First-principles data

Cl2 Fe2 O5 Sr3 (I4/mmm, tetragonal) by GGA-PBE -> largest local moment 3.67 Bohr magnetons, saturation magnetic polarisation J_s 0.60 T [measured: ordered moment 4.4 μB (for Fe, at a low temperature, by neutron diffraction, on a powder)]
hafnium ruthenium telluride (HfRuTe) (F-43m, cubic) by GGA-PBE -> net spin moment 0.0 μ_B/atom
magnesium cadmium sulfide (MgCdS2) (I-42d, tetragonal) by r²SCAN+rVV10 -> V/N 24 Å3/atom
SrIr2Ga2 (I4/mmm) by r²SCAN -> net spin moment 0.0 μ_B/atom
B6 Be5 Ga4 S20 (I-4, tetragonal) by HSE06, on the structure from HSEsol -> ε_∞ (HSE06) 5.81
Ga1 O6 Sb1 Sr2 (C2/m, monoclinic) by r²SCAN -> V/N 12 Å3/atom
Ca2MgP2 (Pnma) by HSE -> calculated E_g 2.1 eV
zirconium tin oxide (ZrSnO4) (P2/c, monoclinic) by r²SCAN -> net spin moment 0.0 μ_B/atom